Compound	Symmetry	System	Method	Remark	Result	observed
orthorhombic ordered Ba0.5Sr0.5O2	Pmmn, no. 59	(2,2) superlattice	rSCAN	doubtful	reciprocal of the direction-averaged inverse hole effective mass 3.025 m_e	-
orthorhombic MgCdGe2As4	P2221, no. 17	(2,2) superlattice	PBE+D3(BJ)	-	heat of formation -0.12 eV/atom	-
orthorhombic CrFeTe2	Pmma, no. 51	(1,1) superlattice	PBE	not the ground state	calculated energy gap 0.00 eV	-
orthorhombic ZrWGe2Si2	Amm2, no. 38	-	PET-OMAD-S (machine-learned potential)	-	heat of formation -0.30 eV/atom	-
CdI2-type CoTe2	-	-	MACE-MPA-0 (machine-learned potential)	-	heat of formation -0.23 eV/atom	CoTe2 (Pnnm): formation enthalpy = -19.5 kcal/mol (measured at 603-723 K, corrected to 298 K with estimated heat capacity change, emf cell)
cubic LaAlO3	Pm-3m	-	vdW-DF-cx	-	calculated energy gap 3.48 eV	LaAlO3 (perovskite): band gap = 5.6 eV (d-state bandgap)
SrGaSi	Pmna	2 + 2 superlattice	r2SCAN	-	heat of formation -0.48 eV/atom	-
Cu2Sb-type MnAlGe	-	-	PBEsol	-	atomic volume 14.4 Å^3/atom	volume = 15.15 Å³/atom (diffraction)